Calculated properties

When neutral v_Ba in NbTiBa₂O₆ [P4/mmm] (30-atom cell, μi = μi(pure element)) is calculated with PBEsol, the formation energy is 4.1 eV.

When ordered Ga₀.₅Al₀.₅As₀.₅Sb₀.₅ [P3m1] is calculated with PBE, the bulk modulus is 54 GPa.

When a freestanding sheet of ordered W₀.₅Mo₀.₅Te₂ [Pmn2₁] (1-layer-thick film) is calculated with r²SCAN+D3(BJ), the formation energy is -0.1 eV per atom.

When ilmenite-type TaLiO₃ [R-3] is calculated with PBEsol, the shear modulus (Hill average) is 43.48 GPa, the Young's modulus (Hill average) is 112.0 GPa, the elastic constant C11 is 232.4 GPa, the elastic constant C12 is 111.2 GPa, the elastic constant C13 is 18.56 GPa and the elastic constant C33 is 117.0 GPa. In experiments on TaLiO3 (R3c), the Young's modulus is 200 GPa (approximate value). In experiments on TaLiO3 (trigonal, R3c), the shear modulus is 92.02 GPa (298 K, Hill average of single-crystal elastic constants).

We ran LDA on the (11-20) surface of In₂SiS [R3m] (slab thickness = 4.3 Å) and found that its electron affinity is 4.0 eV.

We ran PBE+D3(BJ) on the (010) surface of GeSi₂N₄ [P2₁/m] (slab thickness = 5.9 Å) and found that its ionization potential is 6.2 eV.

When a (100)-cut slab of ordered Ba₀.₈Sr₀.₂ (film thickness ~11 Å, {210}-oriented with respect to the parent cubic axes, La in place of the outermost Ba) is calculated with PBEsol, the mean distance to the nearest neighbour is 3.932 Å, the height between the outermost atoms is 8.125 Å and the distance from a replaced site to the nearest atom of the rest of the film is 3.729 Å.

When a neutral C-on-B antisite in BC2N [Pmm2] (32-atom cell) is calculated with PBEsol, the calculated widest gap near the Fermi level is 1.427 eV and the calculated gap between filled and empty levels is 0.000 eV. Experiment gives undoped BC2N (phase not stated) a band gap of 2.0 eV.

When Ag substituting for Sn in SnGe2O6 [C2] (1 in 4) is calculated with PBEsol, the net spin moment of the cell is 1 μB and the largest spin moment on one atom is 0.207 μB.

When As_Se in ordered InTe₀.₅Se₀.₂₅S₀.₂₅ [P3m1] (sublattice concentration 1/4) is calculated with LDA (remark: doubtful), the net spin moment of the cell is 0.000 μB and the largest spin moment on one atom is 0.000 μB.

We ran PBEsol on the (10-10) surface of TiNbC2 [R-3m] (5.4 Å film) and found that its density of states within about 0.2 eV of the Fermi level is 0.621 states/eV per atom.

We ran PBE+D3(BJ) on a sheet of HfZrS4 [C2/m] (1 layer) and found that its cleavage energy is 0.4 J/m².

We ran r²SCAN on neutral Hf_Ti in ordered Hf₀.₅Ti₀.₅Si₂ [P2₁/m] (24-atom supercell) and found that its density of states within about 0.4 eV of the Fermi level is 0.231 states/eV per atom.

We ran PBEsol on Sb_Mg in MgSiO₃ [C2/m] (doped with 16.7% antimony) and found that its lattice constant a is 12.44 Å, its lattice constant b is 2.831 Å, its lattice constant c is 6.053 Å, its mean distance from the doped site to its 6 nearest neighbours is 2.345 Å and its change in volume per atom is 10.37 %.

We ran SevenNet-l3i5 (machine-learned potential) on the (110) surface of Heusler AlCu₂Zr (slab thickness = 6.6 Å) and found that its surface energy is 1.6 J/m².

We ran r²SCAN0 on GeSc₂Se₂S₂ [Imm2] (remark: doubtful: it includes the strain energy of another functional's geometry) and found that its energy of mixing from GeSc2Se4 and GeSc2S4 in the I-4m2 structure is 12.17 meV/atom.

We ran PBEsol on the (100) surface of IrTiO₄ [Cmmm] (slab thickness = 6.4 Å) and found that its density of states within about 0.2 eV of the Fermi level is 0.500 states/eV per atom.

We ran optB86b-vdW on the (010) surface of monoclinic ZrO₂ [P2₁/c] (slab thickness = 10.4 Å) and found that its ionization potential is 3.7 eV.

We ran PBEsol on Cd_Zn (site 2 of 4) in Zn₂MgO₃ [Cm] (sublattice concentration 1/12) and found that its calculated widest gap near the Fermi level is 1.264 eV and its calculated gap between filled and empty levels is 1.264 eV. Experimentally, Zn2MgO3 (alloy, P63mc) has a band gap of 3.99 eV (film, optical transmission).

We ran PBE on the (100) surface of GaSb [I-4m2] (slab thickness = 11.1 Å) and found that its work function is 4.4 eV. In the lab, GaSb (F-43m) shows a work function of 4 eV (single crystal, (100) face, p-type).

When P substituting for Se (next to 3 Hf) in HfZrS3Se [P3m1] (1 in 6) is calculated with PBE+D3(BJ), the substitution energy is 2.2 eV.

When the (110) surface of tetragonal SiS₂ (slab thickness = 11.4 Å) is calculated with PBE+D3, the electron affinity is 4.3 eV.

When Co₃CrO₈ [R-3m] is calculated with LDA, the density of states within about 0.4 eV of the Fermi level is 0.829 states/eV per atom, the spin polarisation near the Fermi level is -2.36 % and the largest spin moment on one atom is 1.215 μB.

When the (11-20) surface of ordered CdSe₀.₅Te₀.₅ [R3m] (slab thickness = 4.5 Å) is calculated with PBE (remark: doubtful: it includes the strain energy of another functional's geometry), the surface energy is 0.2 J/m².